Computed values

Formula  Space group  System  experiment  Theory  Remark  Theoretical VBM–CBM gap [eV]
Tl₃SbS₃  R3m  +4.5% shear strain between [0001] and [1-100]  unstrained Tl3SbS3 (R3m): band gap 1.48 eV (direct)  r²SCAN  doubtful: the k-points may have missed a band edge, or a crossing of bands  1.45
PdMg₄  Ccce  -  -  PBE  -  0.00
L12 Pt₃Fe  Pm-3m  -  -  PBE  not the ground state  0.00
Cs4SnS4  P-43m  +3.6% biaxial strain in the (001) plane, other dimensions held  -  HSE06@PBE  -  3.28
InGaPSb  R3m  on the lattice of InGaAsSb  -  HSE06  -  0.43
ordered Ge₀.₇₅Si₀.₂₅  P3m1  -1.5% biaxial strain in the (0001) plane  -  r²SCAN  -  0.47
6H-zinc selenide  -  started as P63mc  ZnSe (F-43m): band gap 2.8 eV (bulk)  HSE06@PBE  -  2.39
potassium niobate (KNbO₃)  Pm-3m  +2% biaxial strain in the (001) plane  -  GW (G0W0@LDA)  -  2.42
NbMoNi₄Al₂  P4/mmm  +1.5% shear strain between [001] and [100]  -  PBE  -  0.00
BaH₂GeO₄  I-42d  on the lattice of SrH2GeO4  -  HSE06@PBE  -  6.61
SnPtS₃Se  -  two-dimensional crystal, +6% uniaxial strain along a shortest lattice vector  -  PBE0@PBE  -  2.70
2H-tungsten ditelluride  -  -  WTe2 (6-layer polytype, Pmn21): band gap 0.03 eV (film, doped, 2 layers, 10 K, ARPES)  LDA (VWN)  -  0.79
LaFeTi₂O₆  I-42m  -  -  PBEsol  doubtful  0.00
FeCo2Pt  P2/m  -  -  revTPSS  -  0.00
tungsten disulfide (WS₂)  -  two-dimensional crystal, +1% biaxial strain in its plane  -  HSE06@PBE  -  2.14
GeHfO₄  P-3m1  P3m1 order with 38% unlike pairs  -  HSE06+D3(BJ)  -  4.15
GeSi2O6  C222  +1% biaxial strain in the (100) plane  -  LDA  -  4.39
ordered MoS₀.₇₅Se₁.₂₅  P3m1  -1.6% biaxial strain in the (0001) plane  -  LDA  -  0.42
cubic cesium hexabromostannate  -  -  -  PW91  -  1.32
CdZn₂S₃  P3m1  +0.8% biaxial strain in the (0001) plane  -  HSE06@PBE  -  2.52
BiGaPAs  Pmm2  -  -  PBE+D3(BJ)  -  0.00
GdYO₂  R3m  +2% biaxial strain in the (0001) plane  -  r2SCAN+rVV10  -  0.00
MgSnS₃  P1  -  -  HSE06  -  1.78
In₄Ga₄SSe₇  P3m1  -  -  HSE06@PBE  -  1.14